DFT results

GGA-PBE run on NaLiNb2O6 in R3, Mg_Li, on 1 of 4 sublattice sites finished: calculated widest gap near the Fermi level = 2.903 eV, calculated gap between filled and empty levels = 0.000 eV
HSE06 hybrid DFT run on ZnHgSeTe in R3m finished: calculated smallest direct gap = 0.223 eV
AM05 run on (010)-oriented ZnSiPAs surface in Cc, 7.7 Å thick film (remark: doubtful: it includes the strain energy of another functional's geometry) finished: surface energy = 0.82 J/m2
HSE06 hybrid DFT run on YSc2In2N5 in C2/m finished: calculated widest gap near the Fermi level = 2.532 eV, calculated gap between filled and empty levels = 2.532 eV
GGA-PBEsol run on Hf2CN in R-3m, neutral Hf vacancy, 52-atom cell finished: density of states within about 0.4 eV of the Fermi level = 0.192 states/eV per atom
HSEsol run on naquite (FeSi), (001)-oriented surface, 4.5 Å thick film (remark: doubtful) finished: calculated smallest direct gap = 0.793 eV [observed: bulk FeSi (cubic FeSi (B20), P213): smallest direct gap = 0.07 eV (single crystal, 7 K, spectroscopic ellipsometry)]
PBE+D3(BJ) run on WMoTe4 in Cm, 2D sheet, 3 layers thick (remark: doubtful) finished: electron affinity = 3.85 eV
GGA-PBE run on Ta2WPtGe4 in Pm finished: volume = 16.5 Å³/atom
r2SCAN+D3(BJ) run on P-AuBr, 2D sheet, 3 layers thick (remark: doubtful) finished: electron effective mass = 0.70 m_e
r2SCAN+D3(BJ) run on Zr2SSe3 in Cm, 2D sheet, 1L finished: hole mass (harmonic mean over directions) = 0.213 m_e
DFT-LDA run on (010)-oriented FeNiB2 surface in Pmc21, 3.9 Å thick film (remark: doubtful) finished: work function = 5.50 eV
GGA-PBEsol run on TaVTe8 in P422 finished: density of states within about 0.4 eV of the Fermi level = 0.372 states/eV per atom, spin polarisation near the Fermi level = 4.97 %, largest spin moment on one atom = 0.531 μB
PBE+D3(BJ) run on HfPtS2Te2 in Pm finished: formation energy = -0.75 eV/atom
GGA-PBE run on Fe5CuPd2N2 in I4/mmm finished: magnetic moment = 1.37 μB/atom
PET-MAD-S 1.6 (machine-learned potential) run on (010)-oriented W2GeSi3 surface in Amm2, 4.6 Å thick film finished: surface energy = 2.09 J/m2
r2SCAN meta-GGA run on Zr2VW3Si3 in Amm2 finished: volume = 15.9 Å³/atom
SevenNet-l3i5 (machine-learned potential) run on VWMoSi6 in Fmm2, (100) surface, 6.8 Å film finished: surface energy = 1.65 J/m2
r2SCAN+D3(BJ) run on Ga4AlP2As3 in Cm (remark: doubtful: it includes the strain energy of another functional's geometry) finished: formation energy = -0.50 eV/atom
GGA-PBE run on K2SbNbO6 in Fm-3m finished: lattice constant a = 8.039 Å, density = 4.971 g/cm³, mean distance to the nearest neighbour = 2.172 Å, mean distance from K to its 12 nearest neighbours = 2.842 Å
GGA-PBE run on (100)-oriented monoclinic InGaO3 surface, 6.3 Å thick film finished: electron affinity = 4.72 eV
vdW-DF-C09 run on MgPb3O4 in I4mm, 2D sheet, 1L finished: cleavage energy = 0.41 J/m2
DFT-LDA run on InGaSeTe in P3m1 (remark: doubtful) finished: elastic constant C44 = 10.65 GPa, Poisson's ratio (Hill average) = 0.263
GGA-PBEsol run on AuInTe2 in P3m1 finished: volume = 32.7 Å³/atom
rev-vdW-DF2 run on HfTiTe4, v_Ti^{0} in a sheet, 36-site supercell finished: calculated gap between filled and empty levels = 0.000 eV